## Hf1 Li1 Rh1 Sn1 (space group No. 216)
r2SCAN+rVV10 results
compression modulus: 145 GPa

## ordered Hg0.5Cd0.5In2Se4 (space group No. 216)
r2SCAN results
ΔHf: -0.65 eV per atom

## ordered Cs2Te1.5Se0.5S (space group No. 1), wavelength: 10600
at 10600 nm, r2SCAN carried to HSE06's gap by Miller's rule results
maximum phase-matched effective nonlinear coefficient at 10600 nm: 31.59 pm/V
nonlinear optical figure of merit d²/n³ for phase matching at 10600 nm: 102.28 pm²/V²
Kurtz–Perry effective NLO coefficient dKP at a fundamental wavelength of 10600 nm: 170.29 pm/V
maximum SHG coefficient d for parallel pump and harmonic polarizations at 10600 nm: 387.82 pm/V

## PdTe2 (space group Pnnm)
linear response in r2SCAN results
electron-phonon coupling strength: 0.58
experiment: PdTe2 (P-3m1): electron–phonon coupling constant 0.59 (polycrystal, by McMillan's formula, McMillan formula with mu* = 0.13)